Calculated properties

Re1 S4 Ti1, 2D form, biaxial in-plane strain ε = +1.5% by CHGNet 0.3.0 (machine-learned potential) -> energy relative to the unstrained structure 1.009 meV per atom, mean normal membrane stress (tension positive) 0.512 N/m
Cd1 Se1 Te1 Zn1 [Pm] by HSE06@PBE -> computed E_gap 1.34 eV
ordered Sn₀.₅Si₀.₅O₂ [Pc], under uniaxial strain of +3% in the [010] direction by PBE+D3(BJ)+SOC -> electron band mass 0.59 m_0
hexagonal tungsten trioxide [P6/mmm] by DFT (PBE) -> volume per atom 15.3 Å³/atom; vs lab value: volume = 14.99 Å³/atom (diffraction)
Ba1 Hf1 O6 Sr1 Ti1 [F4̄3m] by SevenNet-l3i5 (machine-learned potential) -> volume per atom 13.6 Å³/atom
WC-type tantalum nitride, (0001)-plane biaxial strain: +3% by DFT-LDA -> electronic density of states near the Fermi level (within about 0.2 eV) 0.049 states/eV per atom, energy relative to the unstrained structure 47.30 meV per atom, average in-plane stress (tensile positive) 23.01 GPa
Cd1 Li2 Sn1 [Fm3̄m] by DFT (PBEsol) -> electronic density of states near the Fermi level (within about 0.2 eV) 0.327 states/eV per atom, mean Fermi velocity ⟨vF⟩ 9.499 10⁵ m/s
ordered Sn₀.₄Si₀.₆ [R3̄m], in the unit cell of Ge₂Si₃ by DFT (PBEsol) -> electronic density of states near the Fermi level (within about 0.2 eV) 0.148 states/eV per atom
ScGaAl2N4 [P2/m] by DFT (PBEsol) -> softest optical mode frequency at q = 0 (negative if unstable) 152.2 cm⁻¹, average ε∞ 7.403
KNaZn2F6 [Fm-3m] by DFT (PBE) -> volume per atom 13.7 Å³/atom
double perovskite cesium sodium yttrium chloride by DFT (PBEsol) -> average ε∞ 2.853, directionally averaged long-wavelength refractive index 1.689, birefringence Δn (ne − no) 0.000
Ge1 Hf1 N8 Si3 Sn1 [Pm], under 6 GPa pressure by DFT (PBE) -> volume per atom 12.3 Å³/atom
Fe2 Mn1 [P3̄m1], (0001)-plane biaxial strain: -0.75% by DFT (PBE) -> strain component in the direction normal to (0001) 0.517 %
Al1 Ga2 P3 [Imm2] by PET-OMat-S (machine-learned potential) (remark: without LO-TO splitting) -> highest Γ-point phonon frequency 425 cm⁻¹
Pb1 Ru1 Se4 [Cmmm] by HSE06 hybrid DFT -> computed E_gap 0.00 eV
Nb1 O6 Ru1 Ta1 [C2/m] by r2SCAN meta-GGA (remark: doubtful: it includes the strain energy of another functional's geometry) -> heat of formation -2.36 eV atom⁻¹
Co2 Ni2 Ru1 Si10 [R3̄m], (0001)-plane biaxial strain: -1% by DFT (PBEsol) -> strain component in the direction normal to (0001) 0.675 %
O7 Sb2 Sn2 [Fd3̄m] by DFT (PBEsol) -> hole conductivity effective mass (directional harmonic mean) 2.502 m_0
ordered Ta₁.₅Nb₁.₅Br₈ [Cm], (001)-plane biaxial strain: +1% by HSE06 hybrid DFT (remark: doubtful: the step to a band edge, which was taken from another method's bands, may not hold here) -> computed minimum direct energy gap 0.168 eV
LiO4I [I41/a] by DFT (PBEsol) -> mass per unit volume 4.556 g cm⁻³, average distance from each atom to its closest neighbor 1.858 angstrom, a 4.917 angstrom, c lattice constant 11.93 angstrom, avg. NN distance at the Li site (8 neighbors) 2.371 angstrom
I1 O4 Rb1 [F4̄3m], under 3 GPa pressure by PBE0 -> computed E_gap 4.35 eV
C1 Hf1 N2 Zr2 [P3m1], under 8 GPa pressure by DFT (PBE) -> total density of states (TDOS) at EF 0.306 states/eV per atom
Hf5NbN6 [P-3m1] by r2SCAN meta-GGA (remark: doubtful) -> heat of formation -1.86 eV atom⁻¹
Co1 Si4 W1 [P4/mmm] by DFT (PBE) -> electronic density of states near the Fermi level (within about 0.2 eV) 0.278 states/eV per atom